Calculated properties

r²SCAN gives Sb_Ge in GeCS4 (I-4) (1 of 5 replaced) a net spin magnetisation per cell of 0.999 μB and a maximum local spin moment of 0.140 μB.
r²SCAN gives the (010) face of nickel indium antimonide Ni3In2Sb2 (Cm) (film thickness 8.1 Å) a DOS near E_F (about ±0.2 eV) of 0.505 states/eV per atom.
PBEsol+D3(BJ) gives N_O (next to 1 Cd and 3 Sn) in cadmium tin oxide CdSn2O3 (C2/m) (1 of 18 replaced) (remark: doubtful: it includes the strain energy of another functional's geometry) an energy of substitution of 3.57 eV.
PET-OMAD-S (machine-learned potential) predicts that Se_S (q = 0) (site 4 of 4) in In8TeSeS6 (Cm) (supercell size: 32 atoms, reference: pure elements) (remark: doubtful: it relaxed to a cell whose proportions differ from the given one's by over 8%) has an E_form of 0.15 eV.
LDA predicts that the V2CN(110) surface (P4/mmm) (film thickness 6.2 Å) has a DOS near E_F (about ±0.2 eV) of 0.831 states/eV per atom.
rev-vdW-DF2 predicts that Pb substituting for In (next to 1 In and 3 Te) in In2TeSe (P63mc) (1 in 16) has an energy of substitution of 0.86 eV.
MACE-MPA-0+D3(BJ) (machine-learned potential) gives the In3NPAs(010) surface (Cm) (film thickness 6.1 Å) a surface energy γ of 0.80 J/m².
rev-vdW-DF2 gives VOCl (Pmmn) a DOS near E_F (about ±0.4 eV) of 0.740 states/eV per atom, a spin polarization around the Fermi energy of 99.81 % and a maximum local spin moment of 1.869 μB. In the lab, it shows an ordered moment of 1.3 μB (for V, roughly, at 2 K, by neutron diffraction, on a powder).